Calculations on Na3LuF6 (#14) with r2SCAN yield an atomic volume of 12 Å³/atom. Calculations on KHgAs (#129) with r2SCAN yield an atomic volume of 28 Å³/atom. In the lab, KHgAs (P63/mmc) shows a volume of 29.24 Å³/atom (diffraction). Calculations on LiCuHfS3 (#36) with r2SCAN yield an atomic volume of 19 Å³/atom. Calculations on Na4In2H (#65) with r2SCAN+rVV10 yield an atomic volume of 23 Å³/atom.